{"formula": "B3PAsSb", "sg": "No. 156", "case": "uniaxially strained by +1.6% along [0001]", "xc": "DFT-HSE06", "calculated direct gap Eg,dir [eV]": 2.320}
{"formula": "HgZn5Se6", "sg": "P3m1", "xc": "DFT-HSE06", "calculated direct gap Eg,dir [eV]": 1.290}
{"formula": "TiSnS4", "sg": "No. 82", "xc": "rSCAN", "calculated direct gap Eg,dir [eV]": 1.538}
{"formula": "KMg4Sb3", "sg": "No. 166", "case": "(0001) biaxial strain, ε = +2%", "xc": "DFT-HSE06", "calculated direct gap Eg,dir [eV]": 1.166, "ΔE vs. the undeformed cell [meV atom⁻¹]": 6.333, "average in-plane normal stress (+ tensile, − compressive) [GPa]": 1.602}
{"formula": "Li4SrP2", "sg": "R-3m", "xc": "r2SCAN+D3(BJ)", "calculated direct gap Eg,dir [eV]": 2.217}
{"formula": "GaAlPSb", "sg": "No. 25", "case": "(010) biaxial strain, ε = +3%", "xc": "DFT-HSE06", "calculated direct gap Eg,dir [eV]": 0.634}
{"formula": "InAlSe3", "sg": "C2/m", "case": "at 3 GPa", "xc": "r2SCAN0", "calculated direct gap Eg,dir [eV]": 2.373}
{"formula": "ScAuO2", "sg": "No. 194", "xc": "N12", "calculated direct gap Eg,dir [eV]": 2.114}
{"formula": "AgGa4AlS8", "sg": "No. 111", "xc": "r2SCAN+SOC", "calculated direct gap Eg,dir [eV]": 1.900}
{"formula": "SnHf3O8", "sg": "No. 71", "xc": "DFT (LDA)", "calculated direct gap Eg,dir [eV]": 2.577}
{"formula": "ScCuSe2", "sg": "P-421m", "case": "on the lattice of ScCuS2", "xc": "optB88-vdW", "calculated direct gap Eg,dir [eV]": 0.733}
{"formula": "Ag2CdSnTe4", "sg": "No. 121", "xc": "DFT-HSE06", "calculated direct gap Eg,dir [eV]": 0.570}
{"formula": "chalcopyrite ZnGeAs2", "sg": "I-42d", "xc": "GW (G0W0@HSE06)", "calculated direct gap Eg,dir [eV]": 1.290, "experimental value": "band gap = 1.15 eV"}
{"formula": "Cd5Se3Te2", "sg": "Imm2", "case": "+0.8% biaxial strain in the (010) plane", "xc": "AM05", "calculated direct gap Eg,dir [eV]": 0.425, "experimental value": "CdSe0.6Te0.4 (hexagonal, P63mc): band gap = 1.55 eV (film, optical absorption)"}
{"formula": "MgPb2SSe2", "sg": "Cmc21", "xc": "DFT-HSE06", "calculated direct gap Eg,dir [eV]": 1.879}
{"formula": "Cs2Rb3LiF6", "sg": "No. 5", "xc": "DFT-HSE06", "calculated direct gap Eg,dir [eV]": 6.772}
{"formula": "CaSnF6", "sg": "P312", "case": "at 4 GPa", "xc": "GW (G0W0@PBE)", "calculated direct gap Eg,dir [eV]": 9.825}
{"formula": "HgMoO4", "sg": "C2/c", "xc": "LAK", "calculated direct gap Eg,dir [eV]": 2.922}
{"formula": "MgCu2SiS4", "sg": "No. 121", "xc": "mBEEF", "calculated direct gap Eg,dir [eV]": 2.363, "experimental value": "MgCu2SiS4 (Pmn21): optical gap = 3.2 eV (at an unstated temperature, by diffuse reflectance)"}
{"formula": "Cs2PdF6", "sg": "No. 225", "xc": "HSE06@PBE", "calculated direct gap Eg,dir [eV]": 4.582}
{"formula": "CsMg4PAs2", "sg": "No. 123", "case": "pressurized to 1.5 GPa", "xc": "DFT-HSE06", "calculated direct gap Eg,dir [eV]": 1.846}
{"formula": "wurtzite cadmium sulphide", "case": "uniaxially strained by +1% along [0001]", "xc": "DFT-HSE06", "calculated direct gap Eg,dir [eV]": 2.180, "experimental value": "unstrained CdS (P63mc): band gap = 2.5 eV"}
{"formula": "Mg3HgS4", "sg": "No. 65", "xc": "HSEsol", "calculated direct gap Eg,dir [eV]": 1.044}
{"formula": "yttrium oxyselenide", "sg": "No. 164", "case": "uniaxially strained by -2% along [11-20]", "xc": "DFT-r2SCAN", "calculated direct gap Eg,dir [eV]": 2.802}
{"formula": "SrSnSSe", "sg": "No. 123", "case": "in the SrPbSSe lattice", "xc": "DFT-r2SCAN", "calculated direct gap Eg,dir [eV]": 0.354}
{"formula": "CoSF", "sg": "P3m1", "xc": "DD-RSH-CAM", "calculated direct gap Eg,dir [eV]": 4.646}
{"formula": "Tl2Ga2SSe3", "sg": "No. 160", "xc": "r2SCAN0+SOC", "calculated direct gap Eg,dir [eV]": 1.389}
{"formula": "Sc3InN4", "sg": "P4/mmm", "case": "+1.5% uniaxial strain along [001]", "xc": "HSEsol", "calculated direct gap Eg,dir [eV]": 1.309}
{"formula": "Pb3SnS2Se2", "sg": "R-3m", "xc": "DFT-HSE06", "calculated direct gap Eg,dir [eV]": 0.496}
{"formula": "GaAl3N4", "sg": "No. 38", "case": "uniaxially strained by +1% along [100]", "xc": "DD-RSH-CAM", "calculated direct gap Eg,dir [eV]": 5.299, "experimental value": "Al0.75Ga0.25N (alloy, wurtzite, P63mc): band gap = 5.25 eV (film, 300 K, deep-UV photoluminescence)"}
{"formula": "hexagonal delafossite ScCuO2", "case": "pressurized to 5 GPa", "xc": "HSEsol", "calculated direct gap Eg,dir [eV]": 3.683, "experimental value": "ScCuO2 (3-layer polytype, R-3m) at ambient pressure: optical gap = 3.88 eV (powder, UV-vis absorption spectra)"}
{"formula": "MgZnRb2F6", "sg": "No. 225", "xc": "DD-PBE0", "calculated direct gap Eg,dir [eV]": 11.40}